| Compound | Space group | System | Functional | Remark | Result | experimental value |
|---|---|---|---|---|---|---|
| Si1 V1 Zr1 | #129 | +1.5% shear strain between [001] and [100] | LDA | - | density of states within about 0.2 eV of the Fermi level 0.486 states/eV per atom; energy relative to the unstrained cell 1.201 meV/atom; shear stress 1.645 GPa | - |
| B2 Co1 Fe1 Ni2 | #42 | +2.25% shear strain between [100] and [010] | PBE | - | density of states within about 0.2 eV of the Fermi level 0.915 states/eV per atom; spin polarisation near the Fermi level -38.84 %; largest spin moment on one atom 2.058 μB; energy relative to the unstrained cell 1.495 meV/atom; shear stress 2.419 GPa | - |
| Nb2CSn MAX phase | - | - | r²SCAN | - | density of states within about 0.2 eV of the Fermi level 0.412 states/eV per atom | - |
| Cl3 La2 Mn2 N3 | #187 | - | RPBE | - | density of states within about 0.2 eV of the Fermi level 0.180 states/eV per atom; spin polarisation near the Fermi level 6.15 %; largest spin moment on one atom 4.372 μB | - |
| L10 PtPd | - | - | PW91+SOC | - | density of states within about 0.2 eV of the Fermi level 1.695 states/eV per atom | - |
| double perovskite Ba2FeWO6 | #225 | - | PBEsol | - | density of states within about 0.2 eV of the Fermi level 0.234 states/eV per atom; spin polarisation near the Fermi level -100 %; largest spin moment on one atom 3.652 μB | Ba2FeWO6 (I4/m): ordered moment = 3.49 μB (for Fe, 10 K, neutron powder diffraction) |
| Nb1 S2 Se2 W1 | - | 2D form, -1% uniaxial strain along a shortest lattice vector | GFN1-xTB (tight binding) | - | density of states within about 0.2 eV of the Fermi level 0.729 states/eV per atom; energy relative to the unstrained cell 0.598 meV/atom; uniaxial stress, positive in tension -0.747 N/m | - |
| ordered Ta0.5Nb0.5C | #123 | - | PBE | - | density of states within about 0.2 eV of the Fermi level 0.336 states/eV per atom; mean Fermi velocity 8.608 10⁵ m/s | - |
| MnCo4Ni3 | P-4m2 | - | PBE | - | density of states within about 0.2 eV of the Fermi level 0.886 states/eV per atom; spin polarisation near the Fermi level -37.78 %; largest spin moment on one atom 3.004 μB | - |
| In3 Ni1 Pd1 | #156 | - | PBE | - | density of states within about 0.2 eV of the Fermi level 0.306 states/eV per atom | - |
| Al1 In1 O3 | #221 | on the lattice of LaAlO3 | LDA | - | density of states within about 0.2 eV of the Fermi level 0.316 states/eV per atom | - |
| Al1 Si1 Zn2 | #225 | at 12 GPa | LDA | doubtful | density of states within about 0.2 eV of the Fermi level 0.399 states/eV per atom; mean Fermi velocity 10.88 10⁵ m/s | - |
| Ba3 C1 | #193 | +1% biaxial strain in the (0001) plane | r²SCAN | - | density of states within about 0.2 eV of the Fermi level 0.823 states/eV per atom | - |
| MnP-type NiSi | Pnma | - | SCAN | - | density of states within about 0.2 eV of the Fermi level 0.240 states/eV per atom | - |
| Al1 Mn1 | #221 | +4.5% shear strain between [110] and [001] | PBE | - | density of states within about 0.2 eV of the Fermi level 0.959 states/eV per atom; mean Fermi velocity 2.698 10⁵ m/s; spin polarisation near the Fermi level -82.31 %; largest spin moment on one atom 1.844 μB; energy relative to the unstrained cell 7.176 meV/atom; shear stress 4.142 GPa | unstrained Al1 Mn1 (τ, P4/mmm): ordered moment = 1.94 μB (for Mn) |
| tistarite (Ti2O3) | - | +1.5% uniaxial strain along [0001] | PBEsol | doubtful | density of states within about 0.2 eV of the Fermi level 0.447 states/eV per atom | - |
| TaWSi4 | C2/m | +3% uniaxial strain along [100], other dimensions held | PBE | - | density of states within about 0.2 eV of the Fermi level 0.253 states/eV per atom; energy relative to the unstrained cell 17.22 meV/atom; uniaxial stress, positive in tension 12.42 GPa | - |
| B1 In1 P2 | #160 | -3% biaxial strain in the (10-10) plane | LDA | - | density of states within about 0.2 eV of the Fermi level 0.093 states/eV per atom | - |
| Cu1 Pt1 Sn2 | #164 | - | LDA | - | density of states within about 0.2 eV of the Fermi level 0.340 states/eV per atom; mean Fermi velocity 9.792 10⁵ m/s | - |
| Nb2Ti3N5 | I4/mmm | +3% uniaxial strain along [100], other dimensions held | LDA | - | density of states within about 0.2 eV of the Fermi level 0.451 states/eV per atom; energy relative to the unstrained cell 14.90 meV/atom; uniaxial stress, positive in tension 15.57 GPa | - |
| PtNi3GeSi | P3m1 | - | revPBE | - | density of states within about 0.2 eV of the Fermi level 0.550 states/eV per atom | - |
| AgIn | Pm-3m | - | r²SCAN | - | density of states within about 0.2 eV of the Fermi level 0.368 states/eV per atom; elastic constant C11 54.25 GPa; elastic constant C12 68.59 GPa; elastic constant C44 -2.51 GPa | - |
| Co1 Cu1 Ni2 | #12 | -2% biaxial strain in the (001) plane | PBEsol | - | density of states within about 0.2 eV of the Fermi level 1.053 states/eV per atom; mean Fermi velocity 2.594 10⁵ m/s; spin polarisation near the Fermi level -67.42 %; largest spin moment on one atom 1.646 μB; energy relative to the unstrained cell 9.651 meV/atom; mean in-plane stress, positive in tension -7.382 GPa | - |
| Ge1 Si1 Ti1 | #15 | -0.8% biaxial strain in the (001) plane | WC | - | density of states within about 0.2 eV of the Fermi level 0.362 states/eV per atom | - |